Simulation summary

InBiSnS [R3m] | DFT-PBEsol | computed E_gap: 0.0 eV
HfPtAu2 [P4/mmm] | DFT-HSE06 | incompressibility: 173 GPa
BaSr3H4As4 [Imm2] | DFT-r2SCAN | mass density: 3.942 g/cm³ | mean nearest-neighbor separation: 1.893 angstrom | unit cell dimension a: 6.447 angstrom | b lattice parameter: 13.04 angstrom | lattice parameter c: 7.052 angstrom | average distance from the As site to its first coordination shell: 1.522 angstrom
Ti2NbMoN4 [P-6m2] | DFT-PBEsol | enthalpy of formation: -1.3 eV atom⁻¹
BaPdP [P-6m2] | DFT-r2SCAN | mass density: 6.228 g/cm³ | mean nearest-neighbor separation: 2.756 angstrom | unit cell dimension a: 4.210 angstrom | lattice parameter c: 4.772 angstrom | mean distance between the phosphorus site and the 3 closest atoms: 2.431 angstrom
HfThCl8 [I-4m2], +1.5% biaxial strain in the (110) plane, other dimensions held | DD-RSH-CAM | computed E_gap: 5.8 eV
MgInNO [Pmc21] | r2SCANh | computed smallest valence-to-conduction band gap at the same k-point: 1.690 eV
Pt4Pd6LiAg [I4/mmm] | MACE-MPA-0 (machine-learned potential) (remark: without LO-TO splitting) | highest optical phonon frequency at Γ: 300 1/cm
CoAuBi3 [P21/m] | DFT-HSE06 | density of states within about 0.2 eV of the Fermi energy: 0.341 states/eV per atom
dimercury difluoride [I4/mmm] | rVV10 (remark: without LO-TO splitting) | highest optical phonon frequency at Γ: 314 1/cm
magnesium metagermanate ilmenite | ωB97X | computed smallest valence-to-conduction band gap at the same k-point: 11.32 eV; vs experimental value: MgGeO3 (Pbca): optical gap = 5.68 eV (polycrystal, 295 K, diffuse reflectance)
W2VSi6 [C222] | PET-OMat-S (machine-learned potential) | incompressibility: 202 GPa
FrBiN2 [Fd-3m], in the FrNbN2 lattice | DFT-r2SCAN | min. optical phonon freq. at Γ (imag. as negative): -322.4 1/cm
GeSiC [P3m1], at 3 GPa | DFT-HSE06 | density of states within about 0.2 eV of the Fermi energy: 0.145 states/eV per atom
α-mercury(II) sulfide, (10-10) biaxial strain, ε = -4.5% | r2SCAN+D3(BJ) | lattice parameter c: 9.128 angstrom | mass density: 8.389 g/cm³ | mean nearest-neighbor separation: 2.388 angstrom | shortest Hg–neighbor distance in the first coordination shell: 2.382 angstrom | first-shell Hg bond distance (max.): 2.397 angstrom | out-of-plane strain ε⊥ for the (10-10) orientation: 4.595 %; vs experimental value: unstrained HgS (cinnabar, P3121): a = 4.14, c = 9.49 Å, density = 8.12 g/cm³ (293 K)
Ti3Zn2In [P4/mmm] | DFT-r2SCAN (remark: without LO-TO splitting) | highest optical phonon frequency at Γ: 244 1/cm